{"formula": "Al2In2PAs3", "sg": "P3m1, no. 156", "case": "biaxial ε∥ = -2.4%, (10-10) plane", "xc": "PBEsol", "remark": "without LO-TO splitting", "highest zone-center phonon [cm⁻¹]": 438}
{"formula": "intermetallic BaCuZn2", "sg": "R3m, no. 160", "xc": "HSE06", "density of states within about 0.2 eV of the Fermi level [states/eV per atom]": 0.474, "mean Fermi velocity [10⁵ m/s]": 6.546}
{"formula": "K2MgCdP2", "sg": "P-4m2", "xc": "HSE06", "computed smallest direct gap [eV]": 1.791}
{"formula": "InAl3P2As2", "sg": "R3m", "case": "+1% biaxial strain in the (0001) plane", "xc": "PBEsol", "volume [Å³ per atom]": 23.2}
{"formula": "intermetallic Au3Al2", "sg": "I4/mmm, no. 139", "xc": "PET-OMAD-S (machine-learned potential)", "remark": "without LO-TO splitting", "highest zone-center phonon [cm⁻¹]": 273}
{"formula": "Ga2InY3La3Ge3", "sg": "C2, no. 5", "case": "biaxial ε∥ = -3%, (001) plane", "xc": "PET-OMat-S (machine-learned potential)", "remark": "without LO-TO splitting", "highest zone-center phonon [cm⁻¹]": 200}
{"formula": "intermetallic TaCuCo4", "sg": "F-43m, no. 216", "xc": "EAM (force field)", "lowest optical phonon at the zone centre (negative if imaginary) [cm⁻¹]": -45.88}
{"formula": "intermetallic InY2Ag", "sg": "P4/mmm, no. 123", "xc": "LDA+SOC", "density of states within about 0.2 eV of the Fermi level [states/eV per atom]": 0.829, "mean Fermi velocity [10⁵ m/s]": 3.094}
{"formula": "CO2", "sg": "C2/c, no. 15", "xc": "r2SCAN+D3(BJ)", "remark": "without LO-TO splitting", "highest zone-center phonon [cm⁻¹]": 2408, "measured": "CO2 (alpha-CO2 (cubic), Pa-3): highest zone-centre phonon = 2344 cm⁻¹ (film, 65 K, infrared transmission spectroscopy)"}
{"formula": "intermetallic NiPtCu8", "sg": "P4/m, no. 83", "case": "biaxial ε∥ = +0.8%, (001) plane", "xc": "EAM (force field)", "energy relative to the unstrained cell [meV/atom]": 0.643, "mean in-plane stress, positive in tension [GPa]": 1.080}
{"formula": "TiSi3C4", "sg": "Amm2, no. 38", "case": "biaxial ε∥ = +1%, (001) plane", "xc": "r2SCAN", "lowest optical phonon at the zone centre (negative if imaginary) [cm⁻¹]": 203.6, "mean lattice thermal conductivity at 300 K [W/(m K)]": 129.4, "mean lattice thermal conductivity at 300 K with a single isotope of each element [W/(m K)]": 143.1}
{"formula": "HCoO2", "sg": "P21", "xc": "r2SCAN+rVV10", "highest zone-centre vibration of the computed cell [cm⁻¹]": 3072}
{"formula": "CsLi2SeCl", "sg": "I4mm", "xc": "vdW-DF2", "computed band gap [eV]": 2.94}
{"formula": "SrZrSi2O7", "sg": "C2", "case": "+2% biaxial strain in the (001) plane", "xc": "r2SCAN+D3(BJ)", "remark": "without LO-TO splitting", "highest zone-center phonon [cm⁻¹]": 975}
{"formula": "intermetallic NbTa2Mo", "sg": "Fm-3m, no. 225", "case": "keeping the NbW2Mo lattice", "xc": "rSCAN", "density of states within about 0.2 eV of the Fermi level [states/eV per atom]": 0.985, "mean Fermi velocity [10⁵ m/s]": 6.465}
{"formula": "Al5P4As", "sg": "I-4m2", "xc": "WC", "hole mass (harmonic mean over directions) [m_e]": 0.339}